First-principles data

We ran r2SCAN+rVV10 on aluminum arsenide (110) grown on Sr3GeO (100) and found that its work of separation W_sep is 1.16 J/m², its shortest nearest-neighbour distance across the interface is 2.34 Å and its interface dipole potential is 2.37 eV.
When YBiHf2O8 (P2) is calculated with r2SCAN, the density is 8.36 g/cm^3 and the cohesion energy is 6.45 eV per atom.
When molybdenum (100) grown on lithium fluoride (100) is calculated with r2SCAN+rVV10 (remark: this method failed a lab check: work of separation), the work of separation W_sep is 0.579 J/m².
We ran r2SCAN+rVV10 on neodymium monoselenide (100) grown on boron arsenide (100) and found that its shortest nearest-neighbour distance across the interface is 2.76 Å.
We ran r2SCAN on monoclinic PbHg4Zn4Sn3O16 (001) (P2, no. 3) (remark: may be polar) and found that its surface energy is 1.00 J/m².
When P4/mmm BaNb7O9(001) on Fm-3m NaBr(100) is calculated with r2SCAN+rVV10, the shortest nearest-neighbour distance across the interface is 2.74 Å and the interface dipole potential is -0.877 eV.
We ran r2SCAN+rVV10 on magnesium chloride (0001) grown on AlInP2 (100) [zincblende (110)] and found that its work of separation W_sep is 0.163 J/m², its shortest nearest-neighbour distance across the interface is 3.44 Å and its interface dipole potential is -0.122 eV.
We ran r2SCAN+rVV10 on cadmium diphosphide (010) grown on GeAsSe (001) and found that its work of separation W_sep is 0.334 J/m², its shortest nearest-neighbour distance across the interface is 2.91 Å and its interface dipole potential is 0.242 eV.
When gadolinium aluminate (100)/tetragonal germanium dioxide (100) is calculated with r2SCAN+rVV10 with HSE06 band edges (remark: 4f levels left out), the band offset VBM(GdAlO3) − VBM(GeO2) is 0.187 eV and the band offset CBM(GdAlO3) − CBM(GeO2) is 3.27 eV.
We ran r2SCAN+rVV10 with HSE06 band edges on magnesium iodide (0001)/hafnium disulfide (0001) and found that its band offset VBM(MgI2) − VBM(HfS2) is 0.0336 eV and its band offset CBM(MgI2) − CBM(HfS2) is 2.33 eV.
We ran r2SCAN+rVV10 on P-3m1 CaI2(0001) on P42/mnm TiO2(100) and found that its work of separation W_sep is 0.166 J/m², its shortest nearest-neighbour distance across the interface is 3.23 Å and its interface dipole potential is -0.0406 eV.
We ran r2SCAN+rVV10 on sodium bromide (100) grown on BaZrN2 (001) and found that its work of separation W_sep is 0.650 J/m², its shortest nearest-neighbour distance across the interface is 2.81 Å and its interface dipole potential is 1.81 eV.
When kesterite Cu2ZnSnS4 is calculated with r2SCAN, the r2SCAN-calculated ε_inf is 9.28. In experiments on it, the electronic permittivity is 7 (room-temperature ellipsometry).
When titanium digermanide (010) grown on Ba3As2O8 (0001) is calculated with r2SCAN+rVV10 (remark: this method failed a lab check: work of separation), the work of separation W_sep is 0.308 J/m².
When PrPt2 (110) grown on silicon (110) is calculated with r2SCAN+rVV10 (remark: this method failed a lab check: work of separation), the work of separation W_sep is 3.11 J/m².
We ran r2SCAN+rVV10 on I4/mmm ZrAl3(001) on F-43m BeTe(100) and found that its shortest nearest-neighbour distance across the interface is 2.65 Å and its interface dipole potential is -1.01 eV.